CoPt (P63/mmc) was studied in r2SCAN, where its ΔEf equals -0.09 eV per atom. As measured, CoPt (P4/mmm) has a formation enthalpy of -25 kJ/mol, or -0.13 eV/atom (thermochemical compilation).

CsNi6Pd9S2 (P-3) was studied in r2SCAN, where its ΔEf equals -0.14 eV per atom.

Tl3VO4 (I-43m, No. 217) was studied in LDA, where its ΔEf equals -1.61 eV per atom.

Within r2SCAN, half-Heusler ZrIrAs is found to have a ΔEf of -1.06 eV per atom.

CaMgW2N4 (P-3m1) was studied in r2SCAN+rVV10, where its ΔEf equals -1.15 eV per atom.

Within PBEsol, B3AsO6 (C2/c) is found to have a ΔEf of -2.10 eV per atom.

KZnAs (P63/mmc) was studied in r2SCAN, where its ΔEf equals -0.61 eV per atom.

Within r2SCAN, ordered Hf1.5Zr1.5Mo2N3S4Br2F (P1, No. 1) is found to have a ΔEf of -1.70 eV per atom.